First-principles data

YIrAgAl5 in C2/m, no. 12, under uniaxial strain of +2% in the [010] direction by PBEsol -> volume 18.1 Å^3/atom
SrCuPb in P63/mmc, no. 194 by PBEsol -> volume 26.2 Å^3/atom
Mn2Fe3Sn3 in Pmmm, no. 47 by SevenNet-0 (machine-learned potential) -> volume 15.6 Å^3/atom
SrCdF4 in Cmcm, no. 63 by PBEsol -> volume 17.3 Å^3/atom
CuGe2As3 in Cc, at 1.5 GPa by r²SCAN -> volume 21.5 Å^3/atom
LiYbAu2P2 in P-3m1 by PET-OMat-S (machine-learned potential) -> volume 18.4 Å^3/atom
Rh2AgGe in Pm-3m by PBEsol -> volume 14.4 Å^3/atom
Ca2CdSeO6 in Fm-3m, no. 225 by r²SCAN -> volume 12.3 Å^3/atom
ordered Sn0.5Si0.125Ge0.375 in R3m, no. 160, under uniaxial strain of +1.5% in the [0001] direction by MACE-MPA-0 (machine-learned potential) -> volume 28.7 Å^3/atom
ilmenite zinc tin trioxide, under uniaxial strain of -0.5% in the [0001] direction by PBEsol -> volume 11.4 Å^3/atom
Rb2AsSiH in P21/m, no. 11 by PBEsol -> volume 26.9 Å^3/atom
NiCu4Al2 in R-3m, no. 166, under uniaxial strain of +1.6% in the [11-20] direction by SevenNet-l3i5 (machine-learned potential) -> volume 12.7 Å^3/atom
Au6Ga in R-3, no. 148 by HSE06 -> volume 17.4 Å^3/atom
Nb3MoAs6 in Cm, at 6 GPa by PET-OMAD-S (machine-learned potential) -> volume 17.2 Å^3/atom
Ni4BPb in P4/mmm, no. 123 by PBEsol -> volume 12.7 Å^3/atom
Pd7Al in I4/mmm, +1.6% biaxial strain in the (001) plane by MEAM (force field) -> volume 14.5 Å^3/atom
MgSnAs2O8 in C2/m, no. 12 by r²SCAN -> volume 12.3 Å^3/atom
molybdenum diphosphide in C2/m, no. 12 by PBEsol -> volume 14.3 Å^3/atom
Mn3Co5 in Pmm2, no. 25, +3% (001) biaxial strain by MEAM (force field) -> volume 11.6 Å^3/atom
beta-TaNO in P21/c, no. 14, external pressure of 20 GPa by PBEsol -> volume 9.9 Å^3/atom; vs lab value: TaNO (P21/c) at ambient pressure: volume = 10.66 Å³/atom (diffraction)
Nb5CN4 in R-3m, no. 166, external pressure of 20 GPa by vdW-DF3-opt2 -> volume 10.2 Å^3/atom
PdCu4 in Immm, no. 71 by HSE06 -> volume 12.7 Å^3/atom; vs lab value: PdCu4 (P42/m): volume = 12.44 Å³/atom (diffraction)
Mg5Pt3 in Cmmm, no. 65 by PET-MAD-S 1.6 (machine-learned potential) -> volume 16.5 Å^3/atom
Ti3TaSn2 in P-3m1 by PET-OMAD-S (machine-learned potential) -> volume 17.7 Å^3/atom
W4Nb3ReSn4 in Amm2, no. 38 by HSE06 -> volume 19.2 Å^3/atom
Ni5CuIn9 in P31m, no. 157 by PBEsol -> volume 17.5 Å^3/atom
C6H8N2Te2 in P21/c, no. 14, external pressure of 4.5 GPa by r2SCAN+D3(BJ) -> volume 10.1 Å^3/atom
C7H4I2Se in P21/m by PET-MAD-S 1.6+D3(BJ) (machine-learned potential) -> volume 15.9 Å^3/atom
cesium silicofluoride in Fm-3m, no. 225, +1% (111) biaxial strain by BLYP -> volume 21.0 Å^3/atom; vs lab value: unstrained Cs2SiF6 (Fm-3m): volume = 19.52 Å³/atom (diffraction)
HfZrPt12In2 in I4/mmm, no. 139 by PET-MAD-S 1.6 (machine-learned potential) -> volume 16.2 Å^3/atom
γ-Na2UF6 by PBEsol -> volume 14.0 Å^3/atom; vs lab value: Na2UF6 (P3): volume = 13.01 Å³/atom (diffraction)
Hf3Ta5N8 in Amm2, no. 38 by WC -> volume 10.8 Å^3/atom